[PET-MAD-S 1.6 (machine-learned potential)] ordered Mg0.25Cd0.75Se0.25Te0.75 (P3m1, No. 156), -0.75% uniaxial deformation along [11-20] (remark: without LO-TO splitting): top zone-centre optical mode = 269 1/cm
[PET-OMAD-S+D3(BJ) (machine-learned potential)] H (Pa-3, No. 205), P = 1 GPa (remark: without LO-TO splitting): top zone-centre optical mode = 4143 1/cm; vs experiment: H2 (P63/mmc) at ambient pressure: highest zone-centre phonon = 4150 cm⁻¹ (coherent Raman spectroscopy of the Q1(0) vibron)
[r2SCAN meta-GGA] BaS (R3m, No. 160) (remark: without LO-TO splitting): top zone-centre optical mode = 243 1/cm; vs experiment: BaS (Fm-3m): highest zone-centre phonon = 150 cm⁻¹ (infrared reflection TO mode)
[r2SCAN meta-GGA] ZnCo4Nb3 (R-3m, No. 166) (remark: without LO-TO splitting): top zone-centre optical mode = 240 1/cm
[PET-OMat-S (machine-learned potential)] RuTi5 (Cmmm, No. 65) (remark: without LO-TO splitting): top zone-centre optical mode = 258 1/cm
[PET-OMAD-S (machine-learned potential)] MgRuPdIn (F-43m), -1.6% biaxial strain in the (111) plane (remark: without LO-TO splitting): top zone-centre optical mode = 296 1/cm
[Stillinger-Weber (force field)] ordered ZnS0.2Te0.8 (R3m, No. 160), +3.38% shear, axes [11-20] and [0001] (remark: without LO-TO splitting): top zone-centre optical mode = 400 1/cm
[SevenNet-l3i5 (machine-learned potential)] Ge2Sn4Se5Te (P3m1, No. 156) (remark: without LO-TO splitting): top zone-centre optical mode = 176 1/cm
[PET-OMAD-S+D3(BJ) (machine-learned potential)] ZnAu2SiS4 (Pmn2_1, No. 31), biaxial ε∥ = -1.2%, (001) plane (remark: without LO-TO splitting): top zone-centre optical mode = 538 1/cm
[HSEsol] Cu2GeS3 (Imm2, No. 44), -2.25% uniaxial deformation along [010] (remark: without LO-TO splitting): top zone-centre optical mode = 442 1/cm
[GGA-PBEsol] ordered Ga0.25Al0.75As0.25Sb0.75 (P3m1, No. 156), +1.2% uniaxial deformation along [0001] (remark: without LO-TO splitting): top zone-centre optical mode = 342 1/cm
[r2SCAN meta-GGA] Al2Cr (P6/mmm, No. 191) (remark: without LO-TO splitting): top zone-centre optical mode = 458 1/cm
[rev-vdW-DF2] PdIrSc2 (P4/mmm, No. 123) (remark: doubtful: differences from other cells or methods may come from unequal k-meshes, smearings or other settings; without LO-TO splitting): top zone-centre optical mode = 288 1/cm
[MACE-MPA-0 (machine-learned potential)] Sn2Co (Fm-3m, No. 225) (remark: without LO-TO splitting): top zone-centre optical mode = 187 1/cm
[GGA-PBEsol] InVO2 (R-3m, No. 166) (remark: without LO-TO splitting): top zone-centre optical mode = 497 1/cm
[SOGGA] BaSi2 (P4_332, No. 212), (001) in-plane biaxial strain of +2.4%, no out-of-plane cell relaxation (remark: without LO-TO splitting): top zone-centre optical mode = 355 1/cm; vs experiment: BaSi2 (orthorhombic, Pnma): highest zone-centre phonon = 486 cm⁻¹ (film, Raman microscopy)
[SevenNet-l3i5 (machine-learned potential)] TmSc2O4I (P4/mmm) (remark: without LO-TO splitting): top zone-centre optical mode = 573 1/cm
[r2SCAN+D3(BJ)] HfSe3 (P2_1/m, No. 11), +1.5% [010] uniaxial strain, lateral dimensions fixed (remark: without LO-TO splitting): top zone-centre optical mode = 294 1/cm; vs experiment: unstrained HfSe3 (P21/m): highest zone-centre phonon = 296 cm⁻¹ (298 K, Ag mode, Raman)
[r2SCAN meta-GGA] MgZnGeSe4 (I-4), on the lattice of ZnCdGeSe4 (remark: without LO-TO splitting): top zone-centre optical mode = 280 1/cm
[SevenNet-l3i5 (machine-learned potential)] Ag3Pt (Pm-3m, No. 221) (remark: without LO-TO splitting): top zone-centre optical mode = 164 1/cm
[GGA-PBEsol] Nb2ZnGa5 (Cmmm) (remark: without LO-TO splitting): top zone-centre optical mode = 269 1/cm
[GGA-PBEsol] SrKP (F-43m, No. 216) (remark: without LO-TO splitting): top zone-centre optical mode = 192 1/cm
[MACE-MPA-0 (machine-learned potential)] MoNbN (P4/nmm, No. 129), biaxial ε∥ = +2%, (001) plane (remark: without LO-TO splitting): top zone-centre optical mode = 471 1/cm
[r2SCAN meta-GGA] Bi2CdSr2 (Cmc2_1, No. 36), using the Sr2MgBi2 cell parameters (remark: without LO-TO splitting): top zone-centre optical mode = 141 1/cm
[r2SCAN+D3(BJ)] ZrNa2O3 (C2/c, No. 15), using the Na2TiO3 cell parameters (remark: without LO-TO splitting): top zone-centre optical mode = 780 1/cm
[PET-OMAD-S (machine-learned potential)] SnCaSe2 (R-3m, No. 166) (remark: without LO-TO splitting): top zone-centre optical mode = 202 1/cm
[rVV10] SnBr2 (C2/m, No. 12), -0.75% uniaxial deformation along [100] (remark: without LO-TO splitting): top zone-centre optical mode = 153 1/cm
[GGA-PBEsol] NiAs-type MgTe, biaxial ε∥ = +3%, (11-20) plane (remark: without LO-TO splitting): top zone-centre optical mode = 290 1/cm
[GGA-PBEsol] Ni2NbZr2 (Immm, No. 71) (remark: without LO-TO splitting): top zone-centre optical mode = 279 1/cm
[rVV10] PtSn2S3Se3 (Cm, No. 8), P = 2 GPa (remark: without LO-TO splitting): top zone-centre optical mode = 306 1/cm
[HSE06 hybrid DFT] SnAg2Au (P4/mmm, No. 123) (remark: without LO-TO splitting): top zone-centre optical mode = 137 1/cm
[GGA-PBEsol] Cu5V (Cmmm, No. 65) (remark: not the ground state; without LO-TO splitting): top zone-centre optical mode = 263 1/cm